First-principles data

DFT-PBEsol predicts that TlScF4 (P4/mmm) (+3% uniaxial strain along [001]) has a mean lateral strain ε_lat of -0.191 %.
AM05 predicts that KCoF3 (P4/mmm) (-3% uniaxial strain along [100], other dimensions held) has a net spin moment of 0.0 μB per atom.
PET-OMat-S (machine-learned potential) predicts that AgAlMo3Nb3 (No. 25) (+1.2% uniaxial strain along [010]) has an energy relative to the unstrained structure of 1.563 meV per atom and an applied uniaxial stress (σ > 0 for tension) of 2.409 GPa.
DFT (r2SCAN) predicts that ordered Sn0.5Si0.5O2 (No. 216) has an electron effective mass m* of 0.49 m₀.
DFT (LDA) gives ordered Hg0.25Zn0.75Te (No. 38) (-1% uniaxial strain along [010]) a calculated E_g (direct) of 0.697 eV.
When unstrained CuNa2P (Cmcm) is measured, the volume is 20.05 Å³/atom (diffraction). DFT-PBEsol gives CuNa2P (No. 63) (+2.4% uniaxial strain along [100]) an average volume per atom of 20 Å³ per atom.
PET-OMAD-S (machine-learned potential) predicts that titanium monosilicide (TiSi) (No. 65) (-1.2% biaxial strain in the (100) plane) has an average volume per atom of 14 Å³ per atom.
PET-OMat-S (machine-learned potential) predicts that AlHf4N3 (No. 194) has a bulk modulus B_0 of 189 GPa.
DFT-PBE gives HfZrCSe (R3m) (+2.4% biaxial strain in the (0001) plane, other dimensions held) (remark: doubtful) a ⟨v_F⟩ of 5.060 10⁵ m/s.
HSE06@PBE predicts that rock-salt lithium hydride (-2% uniaxial strain along [111]) has a calculated E_g (direct) of 3.972 eV.
WC predicts that Cd2Rh (No. 123) has a bulk modulus B_0 of 107 GPa.
DFT-PBEsol gives Si5C4Ge (R3m) (at 12 GPa) (remark: doubtful: the cell's symmetry or starting geometry may have kept it from a lower structure) a ΔV/V of -7.595 %.
PET-MAD-S 1.6+D3(BJ) (machine-learned potential) predicts that ordered Sc0.5Ga0.5N (No. 123) (+1.6% uniaxial strain along [110], other dimensions held) has an energy relative to the unstrained structure of 3.132 meV per atom and an applied uniaxial stress (σ > 0 for tension) of 5.796 GPa.
DFT (r2SCAN) predicts that WZr3Si4 (Pm) has a density of electronic states g(E) within roughly 0.2 eV on either side of the Fermi level of 0.466 states/eV per atom.
EAM (force field) predicts that ZrTiCu2 (Amm2) (+0.8% biaxial strain in the (100) plane) (remark: doubtful: it relaxed to a cell whose proportions differ from the given one's by over 8%) has an average volume per atom of 16 Å³ per atom.
DFT-PBEsol predicts that Ag5CdSn2 (No. 25) (+1% uniaxial strain along [100]) has a density of electronic states g(E) within roughly 0.2 eV on either side of the Fermi level of 0.257 states/eV per atom, an energy relative to the unstrained structure of 0.401 meV per atom and an applied uniaxial stress (σ > 0 for tension) of 0.549 GPa.